First-principles data

Y2WMoSi2C (Cm) (under uniaxial strain of -1% in the [001] direction) was studied in r²SCAN, where its d_max from C to its first coordination shell equals 2.013 Å and its average lateral strain equals 0.287 %.

Within LDA, Ba3Mg2Cu2As4 (P-3m1) is found to have an E_f of -0.88 eV/atom.

Pb5SnZnSe7 (R3m) (at a pressure of 3 GPa) was studied in vdW-DF-C09, where its mean atomic volume equals 25.9 Å^3/atom.

Within HSE, Ni5Ag3 (Cmmm) is found to have a magnetic moment of 0.63 μ_B/atom.

Within PBEsol+SOC, bcc palladium is found to have an average DOS within approximately ±0.2 eV of the Fermi level of 1.231 states/eV per atom.

Zr4SnSe10 (C2/m) was studied in rev-vdW-DF2, where its average DOS within approximately ±0.4 eV of the Fermi level equals 0.166 states/eV per atom.

Fe2Pt2PdNi2 (C2/m) was studied in GGA-PBEsol, where its average DOS within approximately ±0.2 eV of the Fermi level equals 0.912 states/eV per atom, its spin polarization around the Fermi energy equals -49.79 % and its largest local magnetic moment (spin contribution) equals 2.850 μB.

CsNbCl6 (cesium hexachloroniobate(V)) (R-3m) was studied in GGA-PBEsol, where its electron effective mass m* equals 1.00 m0.

Within r2SCAN+rVV10, GeSi6C3 (R3m) (at a pressure of 3 GPa) (remark: doubtful: the cell's symmetry or starting geometry may have kept it from a lower structure) is found to have a unit-cell edge length a of 3.037 Å, a cell length c of 50.70 Å, a density of 3.408 g/cm^3, a mean distance to the closest neighbouring atom of 1.978 Å, a shortest Ge nearest-neighbour distance of 2.140 Å and a d_max from Ge to its first coordination shell of 2.140 Å.

SrPdFeAs2 (F222) was studied in GGA-PBEsol, where its E_f equals -0.63 eV/atom.

In the lab, Rh (Fm-3m) at ambient pressure shows a volume of 13.75 Å³/atom (diffraction). Within MACE-MPA-0 (machine-learned potential), Rh (rhodium metal) (R-3m) (at a pressure of 6 GPa) is found to have a mean atomic volume of 13.8 Å^3/atom.

Cd3Hg5S7Se (P3m1) was studied in r²SCAN, where its unit-cell edge length a equals 4.207 Å, its cell length c equals 27.48 Å, its density equals 6.479 g/cm^3 and its mean distance to the closest neighbouring atom equals 2.565 Å.

Within r²SCAN, perovskite ScVO3 (under uniaxial strain of +1% in the [010] direction) is found to have a largest local magnetic moment (spin contribution) of 1.593 μB, a strain energy of 0.624 meV/atom and a tension-positive uniaxial stress of 1.935 GPa.

Cd3Zn5S6Te2 (P3m1) was studied in GGA-PBEsol, where its E_f equals -0.61 eV/atom.

Within GGA-PBEsol, Sc7Ni2Te2 (Imm2) (-3% uniaxial strain along [100]) is found to have an average DOS within approximately ±0.4 eV of the Fermi level of 0.910 states/eV per atom, a strain energy of 6.179 meV/atom and a tension-positive uniaxial stress of -3.244 GPa.

Within OFR2, BaCaCo2Si2 (P4mm) is found to have a mean atomic volume of 21.9 Å^3/atom.

Within TM, ScGeNO2 (I2_12_12_1) (in the unit cell of ScHfNO2) is found to have an electron effective mass m* of 0.39 m0.

Within vdW-DF-cx, C16H28CuN2O2 (C2/c) (-2.25% biaxial strain in the (100) plane) is found to have a largest local magnetic moment (spin contribution) of 0.497 μB.

Within MACE-MPA-0 (machine-learned potential), ScTaCoSi2 (C2/m) ((010) in-plane biaxial strain of +1%) is found to have a mean atomic volume of 15.0 Å^3/atom.

Within GGA-PBEsol, Bi2AlS4I (C2/m) is found to have a mean bond length between the Al site and its 6 nearest neighbours of 2.462 Å.

As measured, Ag2O (Pn-3m) has a formation enthalpy of -30.56 kJ/mol (298 K). Ag2O (silver(I) oxide) (P4_2/mnm) was studied in HSE (remark: doubtful: it includes the strain energy of another functional's geometry), where its E_f equals 0.05 eV/atom.

Within PET-OMAD-S+D3(BJ) (machine-learned potential), Cu4HfZrSe6 (Pm) (under uniaxial strain of +1.6% in the [010] direction, other dimensions fixed) is found to have a strain energy of 2.021 meV/atom and a tension-positive uniaxial stress of 2.058 GPa.

Within mTASK, Cs2PtF5 (P4/mmm) (remark: doubtful: the k-mesh, or the interpolation on it, may be too coarse) is found to have a power reflection coefficient at 589 nm of 71.75 %, a refractive index at 589 nm of 0.108 and a k at 589 nm of 0.547.

CBrAs (R3m) ((0001) in-plane biaxial strain of -0.5%) was studied in r2SCANh, where its calculated electronic band gap equals 3.88 eV.